First-principles data

Al4Ir2Co (space group C2/m, no. 12) by SevenNet-l3i5 (machine-learned potential) → V/N 15.1 A^3/atom
TiSiC2 (space group P63mc), +1.2% shear strain between [0001] and [11-20] by DFT-PBEsol → wavenumber of the lowest-lying optical phonon at the Brillouin zone centre (negative if imaginary) 102.8 cm^-1
In7P2As4Sb (space group R3m, no. 160) by PET-OMAD-S+D3(BJ) (machine-learned potential) (remark: without LO-TO splitting) → top zone-centre optical mode 322 cm^-1
AcCsSe2 (space group P6_3/mmc, no. 194), fixed CsAcTe2 cell by DFT-PBEsol → B0 12 GPa
Mo2S2SeTe (space group P3m1, no. 156), -2% (0001) biaxial strain by GW (G0W0@PBE) → calculated Eg (direct) 1.683 eV
Sr4Si3O10 (space group I4/mmm, no. 139) by SevenNet-0 (machine-learned potential) → Voigt–Reuss–Hill shear modulus 95.41 GPa, polycrystalline Young's modulus (Hill) 236.8 GPa, C11 246.2 GPa, C12 106.5 GPa, C13 106.5 GPa, C33 240.0 GPa
CS2 (space group P42/mnm), at 3 GPa by rVV10 (remark: without LO-TO splitting) → top zone-centre optical mode 1482 cm^-1 [measured: CS2 (Cmce) at ambient pressure: highest zone-centre phonon = 1530 cm⁻¹ (ATR infrared)]
Cu2CdSnS4 (space group P1) by MACE-MPA-0 (machine-learned potential) → formation enthalpy -0.35 eV/atom
Heusler Pd2MnSb (space group Fm-3m, no. 225) by WC → net magnetization 1.08 μB per atom [measured: saturation moment per atom = 1.1 μB (powder)]
davemaoite (CaSiO3) (space group Pm-3m, no. 221), -0.75% (001) biaxial strain by DFT-PBEsol → V/N 9.0 A^3/atom [measured: unstrained CaSiO3 (P-1): volume = 13.23 Å³/atom (diffraction)]
Al2Ru3B2 (space group Cmmm, no. 65) by PBEsol+DMFT → largest paramagnetic-state d-shell local moment at long times 0.118 μB, largest instantaneous d-shell moment m_inst 1.488 μB, ratio of the quasiparticle effective mass to the band mass 1.144
rock-salt ZnTe (space group Fm-3m) by DFT-PBEsol → electronic density of states near the Fermi level (within about 0.2 eV) 0.504 states/eV per atom, Voigt–Reuss–Hill shear modulus 26.13 GPa, polycrystalline Young's modulus (Hill) 69.14 GPa, C11 119.3 GPa, C12 38.06 GPa, C44 19.29 GPa [measured: ZnTe (F-43m): shear modulus = 23.5 GPa; ZnTe (zincblende, F-43m): Young's modulus = 64 GPa (isotropic polycrystal average)]